| crystal | symmetry | system | theory | remark | result | measured |
|---|---|---|---|---|---|---|
| ordered Cs₀.₅K₁.₅AuSb | Pm, no. 6 | - | MACE-MPA-0 (machine-learned potential) | - | cell volume per atom 37 A^3/atom | - |
| AgCu₄Sn | F4̄3m, no. 216 | - | MACE-MPA-0 (machine-learned potential) | - | polycrystalline shear modulus in the Voigt-Reuss-Hill approximation 31.46 GPa; VRH Young's modulus 84.51 GPa; elastic modulus C11 122.0 GPa; elastic modulus C12 73.85 GPa; elastic modulus C44 37.65 GPa; ν_VRH 0.343 | - |
| ordered Hg₀.₅Zn₀.₅S | Pna2₁, no. 33 | - | PET-MAD-S 1.6 (machine-learned potential) | - | enthalpy of formation -0.6 eV per atom | - |
| Pb3SnSeTe3 | P4/mmm | +1% biaxial strain in the (001) plane | DFT (LDA) | - | computed energy band gap 0.0 eV | - |
| BaOSeZn | Cmcm, no. 63 | - | DFT-PBEsol | - | me* 0.20 mₑ | - |
| ordered In₀.₅Al₀.₅Sb | P3m1, no. 156 | biaxial ε∥ = -0.75%, (0001) plane | DFT-r2SCAN | - | energy difference ΔE with respect to the unstrained lattice 1.246 meV per atom; average of the two in-plane principal stresses (tension taken as positive) -0.844 GPa | - |
| BaCuGaPd | R3m, no. 160 | (0001)-plane biaxial strain: +3%, cell clamped out of plane | rev-vdW-DF2 | - | mean density of states in a window of roughly ±0.2 eV centred on EF 0.605 states/eV per atom; mean Fermi velocity ⟨vF⟩ 5.132 10⁵ m/s; energy difference ΔE with respect to the unstrained lattice 19.72 meV per atom; average of the two in-plane principal stresses (tension taken as positive) 4.211 GPa | - |
| stannite Ag₂S₄SnZn | - | biaxial ε∥ = +1%, (001) plane | r2SCAN+rVV10 | - | cell volume per atom 23 A^3/atom | - |
| ScCuAg2 | P4mm | - | DFT-PBEsol | - | elastic modulus C13 95.83 GPa; elastic modulus C33 138.4 GPa; elastic modulus C44 56.21 GPa; directionally averaged bare plasma frequency 5.056 eV; free-carrier plasma energy in the ab plane 4.666 eV; intraband plasma energy for polarisation parallel to the c axis 5.759 eV | - |
| AuRbS₂Zn | Cmme, no. 67 | - | MACE-MPA-0 (machine-learned potential) | - | polycrystalline shear modulus in the Voigt-Reuss-Hill approximation 6.40 GPa; VRH Young's modulus 17.54 GPa; ν_VRH 0.370; polycrystalline longitudinal sound velocity 2.480 km/s; transverse sound velocity vt of the polycrystalline aggregate 1.127 km/s; elastic-constant Debye temperature TD 125.9 K | - |
| LiGeAs | R-3m | on the lattice of LiSnAs | r2SCAN+rVV10 | - | average nearest-neighbour interatomic distance 2.681 Å; mean bond length between the Ge site and its 3 nearest neighbours 2.721 Å | - |
| GaTi₂ | I4/mmm, no. 139 | - | DFT-PBEsol | - | product of resistivity and electron mean free path in the ab plane 10.34 10⁻¹⁶ Ω m²; ρ0λ along c 39.65 10⁻¹⁶ Ω m² | - |
| γ-O₂Te | P2₁2₁2₁, no. 19 | - | TPSS | - | computed energy band gap 3.2 eV | O2Te (P41212): band gap 3.58 eV (powder, 295 K, diffuse reflectance) |
| NiPtTe₁₀ | C2/m, no. 12 | - | DFT-PBEsol | - | bulk modulus K 44 GPa | - |
| anti-CdCl2-type CY₂ | - | - | PET-OMAD-S (machine-learned potential) | without LO-TO splitting | highest Γ-point phonon frequency 407 cm-1 | - |
| Sb3AlN3As | Pm | - | DFT-HSE06 | without LO-TO splitting | highest Γ-point phonon frequency 751 cm-1 | - |